First-principles data

crystal, symmetry, system, functional, remark, result, observed
Co7In, Fm-3m, -, rSCAN, doubtful: it includes the strain energy of another functional's geometry, enthalpy of formation 0.16 eV atom⁻¹, -
Pb₃SeSI₂, Cm, -, GGA-PBEsol, -, me* 0.29 m₀, -
sodium uranium oxide NaUO₄, R3̄m, (0001)-plane biaxial strain: +1.2%, r²SCAN+SOC, -, average volume per atom 13.4 Å³/atom, unstrained NaUO4 (R-3m): volume 13.28 Å³/atom (diffraction)
lithium sulfide LiS, P6₃/mmc, (0001)-plane biaxial strain: +1.5%, r²SCAN, -, hole eff. mass (directional harmonic avg.) 0.916 m₀; strain energy Es 2.279 meV per atom; ⟨σ∥⟩ (tension positive) 1.597 GPa, -
iron indium antimonide Fe₆InSb, P4/mmm, +3.6% biaxial (001) strain at constant perpendicular cell length, HSE12, -, density of states N(E) averaged over approximately EF ± 0.2 eV 0.383 states/eV per atom; spin polarization near the Fermi level -54.97 %; maximum atom-resolved spin moment 3.333 Bohr magnetons, -
C₆H₂F₄, P2₁/c, external pressure of 2 GPa, r²SCAN+D3(BJ), -, average volume per atom 9.7 Å³/atom, "C6H2F4 (P21/c) at ambient pressure: volume 11.81 Å³/atom (173 K, diffraction)"
ZrNi₂Al₅ intermetallic, I4/mmm, -, GGA-PBEsol, -, density of states N(E) averaged over approximately EF ± 0.2 eV 0.305 states/eV per atom, -
vanadium indium oxide V₂InO₆, C2/m, -, PBEsol+SOC, -, total magnetic moment per atom 0.11 Bohr magnetons per atom, -
foordite (Nb₂SnO₆), -, -, HSE, -, theoretical energy band gap 2.51 eV, "optical gap 2.3 eV (powder, diffuse reflectance)"
Tl2Cu2ZrSe4, C2/m, -1% biaxial strain in the (001) plane, HSE, -, d_max from Se to its first coordination shell 2.712 Å, -
ordered Hf₀.₈Zr₀.₂S₂, C2/m, -, r²SCAN+D3(BJ), -, average volume per atom 22.3 Å³/atom, -
Ni₂Cu₄Al intermetallic, R3m, (0001)-plane biaxial strain: -0.8%, HSE03, -, theoretical energy band gap 0.00 eV, -
NbMo₃Se₆Te₂, P3m1, (0001)-plane biaxial strain: +1.6%, r²SCAN+D3(BJ), "doubtful: the average over energy may be far from the value at the Fermi level itself, and can even change the other way", density of states N(E) averaged over approximately EF ± 0.4 eV 0.238 states/eV per atom, -
SrCu4P3, P4/mmm, -, BLYP, -, average volume per atom 17.0 Å³/atom, -
Ni₃Co₄Al intermetallic, P4/mmm, -, r²SCAN, -, average volume per atom 11.0 Å³/atom, -
VMoB2, Cm, -, r²SCAN, -, crystal density 7.214 g cm⁻³; average distance from each atom to its closest neighbor 2.042 Å; lattice parameter a 8.811 Å; lattice constant b 6.051 Å; cell length c 6.221 Å; conventional-cell β 110.7 °, -
Co3Ga2B2, Cmmm, -, HSE, -, enthalpy of formation 0.02 eV atom⁻¹, -
CuGaBr4, I-4, -, PET-MAD-S 1.6 (machine-learned potential), -, polycrystalline shear modulus in the Voigt-Reuss-Hill approximation 7.56 GPa; Young's modulus (Voigt–Reuss–Hill average) 18.59 GPa; c11 16.93 GPa; c12 4.31 GPa; c13 11.31 GPa; c33 23.08 GPa, -
24R-SiC, R3m, -, HSE, -, theoretical energy band gap 2.63 eV, "band gap 2.73 eV (24-layer polytype, optical)"
C₁₂H₁₆CdN₂S₈, C2/m, -, r²SCAN+D3(BJ)-ATM, -, average volume per atom 13.7 Å³/atom, -
Pt₄Cu₃Al intermetallic, I4/mmm, -, MACE-MPA-0 (machine-learned potential), without LO-TO splitting, highest phonon wavenumber at q = 0 (without LO–TO splitting) 278 cm⁻¹, -
RhCo₂Ni₂Al₅ intermetallic, P4/mmm, -, optB88-vdW, -, average volume per atom 12.1 Å³/atom, -
Zr₂RuNiBi₂ intermetallic, I4̄2d, -, LC-ωPBE, -, bulk elastic modulus 158 GPa, -
Ba₄SnGe₃O₁₂, P1, (001)-plane biaxial strain: -2%, r²SCAN0, -, theoretical energy band gap 5.74 eV, -